Computed values

SevenNet-0 (machine-learned potential) run on SnSi3 (P3m1), neutral Sn vacancy, Sn-rich environment, 36 atoms per supercell finished: formation energy = 1.34 eV
LDA run on WSeS (P-6m2), vanadium replacing W (next to 3 S and 3 Se), V doping level: 8.33% (remark: doubtful) finished: net spin moment of the cell = 0.167 μB, largest spin moment on one atom = 0.092 μB
rVV10 run on VNi3Te8 (C2/m), 2D sheet, thickness 1 layer finished: density of states within about 0.2 eV of the Fermi level = 0.621 states/eV per atom, spin polarisation near the Fermi level = 26.44 %, largest spin moment on one atom = 1.441 μB
r2SCAN+D4 run on Al2SeS (P63mc), sheet, 1 layer (remark: doubtful) finished: mean electron effective mass = 0.54 m_e
GLLB-SC run on alpha-quartz SiO2(0001) slab, 5.5 Å slab finished: computed smallest direct gap = 7.532 eV; vs measured: bulk SiO2 (P42/mnm): optical gap 8.75 eV (single crystal, 290 K, optical absorption threshold)
GGA-PBEsol run on WGeSi(100) slab (I4mm), 11.4 Å slab finished: mean distance to the nearest neighbour = 2.594 Å, distance between the film's outermost nuclei = 9.983 Å, shortest distance between two atoms = 2.507 Å
GGA-PBE run on YScAlN3 (P3m1), C substituting for N (next to 3 Al and 3 Sc), 1 in 12 (remark: doubtful) finished: largest spin moment on one atom = 0.372 μB
GGA-PBEsol run on NaSbTe2 (R-3m), neutral Sb vacancy, 28-atom supercell, referenced to the pure elements finished: formation energy = 2.48 eV
HSE03 run on YIn2GaO6 (R3), neutral In vacancy (site 1 of 2), 40-atom cell finished: computed widest gap near the Fermi level = 1.546 eV, computed gap between filled and empty levels = 1.076 eV, net spin moment of the cell = 3 μB, largest spin moment on one atom = 0.628 μB
GGA-PBEsol run on L10 PdPt(101) slab, 9.1 Å slab (remark: doubtful: it includes the strain energy of another functional's geometry) finished: surface energy = 1.83 J/m2
r2SCAN+rVV10 run on NbMoSSe3 (P3m1), Fe replacing Mo (next to 6 Se), substitution level 1/6 finished: substitution energy = 2.71 eV
GGA-PBEsol run on ordered chalcopyrite ZnSnP2 finished: lattice constant a = 5.622 Å, lattice constant c = 11.28 Å; vs measured: a = 5.65, c = 11.3 Å (chalcopyrite, 298 K)
r²SCAN run on Li6AsPO8 (Pm) finished: elastic Debye temperature = 596.9 K
r2SCAN+D4 run on SiPCl (P1), Se substituting for Cl, 1 in 10 (remark: doubtful: it includes the strain energy of another functional's geometry) finished: substitution energy = 1.05 eV
LDA run on SiGe (Pmma), Co replacing Si, biaxial ε_∥ = -1.2% in (100) ({110} in cubic indices), 1/16 substitution (remark: doubtful) finished: net spin moment of the cell = 0.399 μB, largest spin moment on one atom = 0.170 μB
GGA-PBEsol run on B27 TiSi finished: lattice constant a = 6.455 Å, lattice constant b = 3.621 Å, lattice constant c = 4.964 Å, density = 4.348 g/cm³, mean distance to the nearest neighbour = 2.468 Å, shortest distance between two atoms = 2.391 Å; vs measured: a = 6.55, b = 3.64, c = 4.99 Å (published cell of synthetic TiSi, on the paper's own axes), density 4.24 g/cm³ (yeite, FeB type, single crystal, calculated from EBSD cell and empirical formula)
PET-MAD-S 1.6 (machine-learned potential) run on NaLiGa2Te4 (I-4) (remark: doubtful: the cell and its end members may not have kept one structure) finished: energy of mixing from LiGaTe2 and NaGaTe2 in the I-42d structure = 15.03 meV/atom
GGA-PBEsol run on cementite-type Pd3P(010) slab, 7.4 Å slab finished: work function = 4.81 eV
HSE06 run on Pb2SnSe3(11-20) slab (P-3m1), 8.6 Å slab finished: computed band gap = 1.34 eV; vs measured: Pb2SnSe3 (alloy, Fm-3m): band gap 0.1 eV (film, doped, 2 K, infrared Landau-level magneto-spectroscopy)
r²SCAN run on Zn2STe (P3m1), neutral H interstitial, 36-atom cell finished: computed widest gap near the Fermi level = 1.205 eV, computed gap between filled and empty levels = 0.000 eV; vs measured: undoped ZnS0.5Te0.5 (alloy): band gap 2.36 eV
SevenNet-0 (machine-learned potential) run on ScInN2 (P4/mmm) finished: volume = 12.3 Å³/atom
MACE-MPA-0 (machine-learned potential) run on YPtBi (R3m), neutral interstitial O atom, in-plane strain: -1.5% biaxial, plane: (111), cell size: 24 atoms, μ_i = μ_i(pure element) finished: formation energy = -1.73 eV
GGA-PBEsol run on rutile-type ZrO2(001) slab, 8.1 Å slab finished: ionization energy = 5.19 eV
GGA-PBEsol run on CsReN2F2(001) slab (C2/c), 6.1 Å slab finished: surface energy = 0.20 J/m2
GGA-PBE run on Co2HfSi2 (I4/mmm), (100) surface, 5.5 Å film finished: surface energy = 2.65 J/m2
PBE0@PBE run on BiSbSe2Te, 2D sheet finished: ionization energy = 6.11 eV
GGA-PBEsol run on Ba2WReO6 (Fm-3m) finished: density of states within about 0.4 eV of the Fermi level = 0.342 states/eV per atom
GGA-PBE run on GeSi5N8 (I-4), Al replacing Si (site 1 of 2), substitution level 1/10 finished: net spin moment of the cell = 1 μB, largest spin moment on one atom = 0.132 μB
GGA-PBEsol run on Ir3Te4Se4 (P-1), Br replacing Se (3-fold site), substitution level 1/12 finished: density of states within about 0.4 eV of the Fermi level = 0.369 states/eV per atom
GGA-PBE run on AgCuAs2S2(100) slab (Pmn21), 7.8 Å slab finished: electron affinity = 5.03 eV
SevenNet-0 (machine-learned potential) run on ScVGe4 (F222) finished: bulk modulus = 105 GPa
GGA-PBEsol run on HfZrC2(11-20) slab (R-3m), 8.2 Å slab finished: density of states within about 0.2 eV of the Fermi level = 0.433 states/eV per atom